When PbCu2Hf2SiAs2 (space group P-4m2) is calculated with r2SCAN+SOC, the density of states within about 0.2 eV of the Fermi level is 0.116 states/eV per atom.
We ran DFT-LDA on GeSeTe (space group Immm) and found that its volume is 28.4 Å³/atom.
When Nb2CSe2 (space group R-3m) (started as R-3m) is calculated with DFT-LDA (remark: doubtful: it includes the strain energy of another functional's geometry), the energy relative to the P-3m1 structure is 4.42 meV/atom.
When In3B5P6As2 (space group R3m) is calculated with DFT (PBEsol), the density of states within about 0.4 eV of the Fermi level is 0.215 states/eV per atom.
We ran r2SCAN meta-GGA on InZr4SnN4 (space group Cm) and found that its formation energy is -1.11 eV/atom.
When 1:2 ordered perovskite Ta2MgBa3O9 (at 9 GPa) is calculated with MS2, the mean electron effective mass is 0.67 m_e.
We ran r2SCAN meta-GGA on CrRhPtPd (space group P4mm) and found that its net magnetic moment is 0.00 μB/atom.
We ran HISS on Ir3RhPt2 (space group P3m1) and found that its volume is 14.3 Å³/atom.
Experiment gives Xe (solid, Fm-3m) at ambient pressure a band gap of 9.28 eV (exciton absorption spectrum). We ran HSE06+D3 on Xe (space group P63/mmc) (at 4 GPa) and found that its calculated smallest direct gap is 7.690 eV and its enthalpy relative to the fcc structure is -0.16 meV/atom.
As measured, unstrained AlAgS2 (P3m1) has a volume of 18.14 Å³/atom (diffraction). When AlAgS2 (space group P3m1) (-1% uniaxial strain along [11-20]) is calculated with PET-OMat-S (machine-learned potential) (remark: doubtful: this method may have relaxed the cell to another structure than the given one), the volume is 18.7 Å³/atom.
When ScGeSbSe4 (space group R3m) (+0.8% biaxial strain in the (0001) plane) is calculated with SCAN, the calculated smallest direct gap is 0.300 eV.
When Al2Ag3Y (space group Cmmm) is calculated with BLYP (remark: doubtful: it includes the strain energy of another functional's geometry), the formation energy is -0.32 eV/atom.